Simulation summary

* HfZrAuAg (P4mm): HSE06 (remark: doubtful: it includes the strain energy of another functional's geometry) formation energy per atom -0.35 eV per atom
* rhombohedral AgCl (R3m), chlorine-site sulfur (site 2 of 4), 1 in every 16 substituted: r²SCAN (remark: doubtful: the moment doesn't fit the electron count, so bands are partly filled on this k-mesh) net spin magnetic moment per cell 0.778 μ_B, largest on-site spin moment 0.234 μ_B
* orthorhombic Ga₃NiMg₂ (Cmcm), (010) surface plane, 12.7 Å thick layer: r²SCAN ⟨dNN⟩ 2.596 angstrom, film thickness measured between the outermost atomic centers 11.62 angstrom, shortest interatomic distance d_min 2.351 angstrom
* monoclinic K₃NaAg₂SbBi (Pm): r²SCAN excess enthalpy over a mechanical mixture of Amm2 Na₄Ag₂SbBi and Amm2 K₄Ag₂SbBi 12.43 meV/atom
* hexagonal AgAu₅ (P-6m2), gold-site gallium (site 3 of 3), with 2.22% gallium: r2SCAN+D4 DOS near EF (about ±0.4 eV) 0.273 states/eV per atom
* Ta3Nb8 (C2/m): rev-vdW-DF2 (remark: doubtful: it includes the strain energy of another functional's geometry) formation energy per atom 0.00 eV per atom
* trigonal ordered PtS₀.₂Se₁.₈ (P3m1), neutral selenium monovacancy (site 7 of 9), supercell size: 45 atoms, reference: pure elements: r2SCAN+D3(BJ) ΔEf 2.05 eV
* rhombohedral Ag₂CaLi₂As₂ (R-3m), (10-11) surface plane, 7.5 Å thick layer: SCAN+rVV10 valence band maximum below the vacuum level 3.63 eV
* rhombohedral NiLa₂Ba₂Te₂O₁₂ (R-3), neutral interstitial nickel, supercell size: 38 atoms, reference: pure elements: HSE06 (remark: doubtful: it includes the strain energy of another functional's geometry) ΔEf 3.20 eV
* tetragonal Al₅Ni₂TaTi₂ (P4/mbm), (100) surface plane, 12.9 Å thick layer: r²SCAN work function φ 4.08 eV
* monoclinic CaOF (C2/m): SevenNet-0 (machine-learned potential) bulk modulus B 68 GPa
* monoclinic Sr₅N₂S₂ (C2/m): GLLB-SC (remark: doubtful) hole effective mass mh* harmonically averaged over directions 2.892 mₑ
* BaAgSi, (11-20) film, about 11 Å thick (on the ordered crystal's own axes), with Zn for the outermost Ag: HSE06 work function φ 3.09 eV
* hexagonal Al₂Cu₄HfCa (P-6m2), neutral hafnium monovacancy, 32-atom supercell: AM05 DOS near EF (about ±0.4 eV) 0.444 states/eV per atom
* PbCl2-type CaF₂, neutral hydrogen in an interstitial position, 24-atom supercell: AK13 net spin magnetic moment per cell 1 μ_B, largest on-site spin moment 0.435 μ_B
* monoclinic InCuY₄ (P2₁/m), (010) surface plane, 13.9 Å thick layer: r²SCAN ⟨dNN⟩ 2.943 angstrom, film thickness measured between the outermost atomic centers 13.79 angstrom, shortest interatomic distance d_min 2.765 angstrom
* monoclinic Bi₂Pd₄Ca₃ (C2/m): PBEsol (remark: without LO-TO splitting) highest optical phonon frequency at Γ 209 cm⁻¹
* trigonal ordered Hf₀.₇₅Ti₀.₂₅SeTe (P3m1), selenium-site arsenic (site 3 of 4), 1 in every 12 substituted: r2SCAN+D3(BJ) substitution energy 1.72 eV
* tetragonal ordered Ni₅Al₀.₅Ga₀.₅As (I4/mmm): PBEsol formation energy per atom -0.36 eV per atom
* In₅Ag₂Sr, film with its surfaces parallel to the (010) planes, slab thickness of about 12 Å, indexed in the ordered cell, In atoms nearest the surface replaced with Ga: HSE03 computed Eg 0.00 eV
* monoclinic Zn₂MgO₃ (Pm), neutral magnesium monovacancy (site 2 of 2), 24-atom supercell: r²SCAN computed largest gap near EF 1.705 eV, computed HOMO-LUMO gap 0.000 eV; vs measured: Zn2MgO3 (alloy, P63mc): band gap 3.99 eV (film, optical transmission)
* tetragonal NiPt₄Fe₄ (I4/mmm), (110) surface plane, 11.4 Å thick layer: r²SCAN work function φ 4.88 eV
* orthorhombic In₃ZrHf₂ (Cmmm): PBEsol θD from elastic constants 279.5 K
* MnNi5Zn6 (Immm), (001) surface, 11.3 Å film: HISS (remark: doubtful: it includes the strain energy of another functional's geometry) surface energy per unit area 1.65 J m⁻²